{"compound": "Fr2Na3LiP2", "space_group": "Pm", "method": "HSE06", "cell volume per atom [A^3/atom]": 31}
{"compound": "Ir8SiGe3", "space_group": "Pm", "method": "MACE-MPA-0 (machine-learned potential)", "cell volume per atom [A^3/atom]": 14}
{"compound": "AgAlTe2", "space_group": "P-4m2", "experiment": "AgAlTe2 (I-42d): volume 29.31 Å³/atom (diffraction)", "method": "PET-OMat-S+D3(BJ) (machine-learned potential)", "cell volume per atom [A^3/atom]": 30}
{"compound": "Hf6FeAs2", "space_group": "P-62m", "method": "mBEEF", "cell volume per atom [A^3/atom]": 18}
{"compound": "CdTe", "space_group": "Pbca", "experiment": "CdTe (F-43m): volume 34.01 Å³/atom (diffraction)", "method": "r2SCAN", "cell volume per atom [A^3/atom]": 37}
{"compound": "BaCaSb", "space_group": "P4/nmm", "method": "r2SCAN+D3(BJ)+SOC", "cell volume per atom [A^3/atom]": 36}
{"compound": "ZnVO3", "space_group": "Cmcm", "method": "PBEsol", "cell volume per atom [A^3/atom]": 14}
{"compound": "Co3AgCu3", "space_group": "R3m", "method": "EAM (force field)", "cell volume per atom [A^3/atom]": 13}
{"compound": "InSn5", "space_group": "Cmmm", "method": "PBEsol", "remark": "doubtful: it relaxed to a cell whose proportions differ from the given one's by over 8%", "cell volume per atom [A^3/atom]": 26}
{"compound": "Ni4Zn", "space_group": "R-3m", "method": "PBEsol", "cell volume per atom [A^3/atom]": 11}
{"compound": "WMoS2Se2", "space_group": "Pmc2_1", "method": "r2SCAN+rVV10", "cell volume per atom [A^3/atom]": 20}
{"compound": "RaPo3", "space_group": "P4/mbm", "method": "r2SCAN", "cell volume per atom [A^3/atom]": 40}
{"compound": "AuBiAs", "space_group": "P2_13", "method": "PBEsol", "cell volume per atom [A^3/atom]": 23}
{"compound": "AgZnPS4", "space_group": "I-4", "experiment": "AgZnPS4 (Pna21): volume 20.59 Å³/atom (diffraction)", "method": "WC", "cell volume per atom [A^3/atom]": 21}
{"compound": "Sr2TeBr2", "space_group": "P-3m1", "method": "HSE06", "cell volume per atom [A^3/atom]": 38}
{"compound": "ScNi2B2C", "space_group": "I4/mmm", "method": "r2SCAN+rVV10", "cell volume per atom [A^3/atom]": 10}